Computed values

Q: What does PBEsol give for Cs$_{2}$HfCl$_{4}$Br$_{2}$ (100) in C2/m, monoclinic (12.7 Å thick)?
A: The computed band gap is 3.71 eV.

Task: estimate the LDA result for BaCu$_{2}$P$_{4}$ in I4/mmm, tetragonal.
Answer: computed band gap 0.00 eV

Q: What does LDA give for Zn4SSe2Te in Amm2?
A: The computed band gap is 0.42 eV.

Task: estimate the HSE06 result for V$_{4}$TiNbGa$_{4}$ in P4/m, tetragonal.
Answer: computed band gap 0.00 eV

Q: What does HSE06+D3(BJ) give for LaAt$_{3}$ in Cmcm, orthorhombic?
A: The computed band gap is 2.21 eV.

Task: estimate the r2SCAN-L result for Ti$_{4}$N in Cmmm, orthorhombic.
Answer: computed band gap 0.00 eV

Task: estimate the HSE12s result for an isolated sheet of Cu$_{2}$TiTe$_{3}$ in P2$_{1}$/m, monoclinic (layer number N = 1) (remark: doubtful).
Answer: computed band gap 0.49 eV

Q: What does HSE06 give for a (100) film of LaAuGaAl2 (about 9 Å thick ({100} on the underlying tetragonal axes), with In for the outermost Al)?
A: The computed band gap is 0.00 eV.

Task: estimate the r²SCAN result for the (100) surface of TaMo2B2 in P4/mbm (6.1 Å film).
Answer: computed band gap 0.00 eV

Q: What does HSE06 give for the (100) surface of ZrNb2C2 in Immm (8.1 Å film)?
A: The computed band gap is 0.00 eV.

Q: What does HSE06 give for a (11-20) slab of CdCN$_{2}$ (cadmium carbodiimide) in R-3m, rhombohedral (8.8 Å thick)?
A: The computed band gap is 3.34 eV.

Q: What does HSEsol give for Nb4VC5 in C2/m?
A: The computed band gap is 0.00 eV.

In the lab, SnSe (orthorhombic GeS type, Pnma) shows a band gap of 0.9 eV.
Q: What does HSE06 give for SnSe (stannous selenide) in I4/mmm, tetragonal (remark: doubtful)?
A: The computed band gap is 0.38 eV.

Q: What does PBEsol give for the (110) surface of HfV2WN2 in P4mm (4.3 Å film)?
A: The computed band gap is 0.00 eV.

Q: What does HSE06 give for the (100) surface of SrTcO3 in C2/m (6.1 Å film)?
A: The computed band gap is 1.90 eV.

Q: What does SOGGA give for a thin film exposing the (10-10) face of Ti$_{3}$In$_{3}$Al$_{2}$ (thickness ≈ 13 Å, indices referred to the ordered cell, Sn substituted for the outermost Al)?
A: The computed band gap is 0.00 eV.

Task: estimate the LDA result for the (110) surface of MgSc3Fe2 in P4/mmm (11.0 Å film).
Answer: computed band gap 0.00 eV

Q: What does HSE06 give for Pb$_{6}$S$_{2}$Te$_{3}$Se in C2, monoclinic?
A: The computed band gap is 0.91 eV.

Task: estimate the TASK result for MgAs$_{2}$ in Pna2$_{1}$, orthorhombic.
Answer: computed band gap 1.89 eV

Task: estimate the HSE06 result for HfVN$_{2}$ in P4/mmm, tetragonal.
Answer: computed band gap 0.00 eV

Q: What does PBEsol+D3(BJ) give for a (001) slab of SrTeO$_{4}$ (strontium tellurate) in P2/c, monoclinic (10.6 Å thick)?
A: The computed band gap is 2.07 eV.

Q: What does HSE06 give for ScAgSe$_{2}$ in P-3m1, trigonal?
A: The computed band gap is 1.58 eV.

Q: What does r²SCAN give for In$_{3}$AlGa$_{2}$N$_{5}$As in Cm, monoclinic?
A: The computed band gap is 0.00 eV.

Task: estimate the LDA result for In$_{2}$SnO$_{5}$ in Cmcm, orthorhombic.
Answer: computed band gap 1.40 eV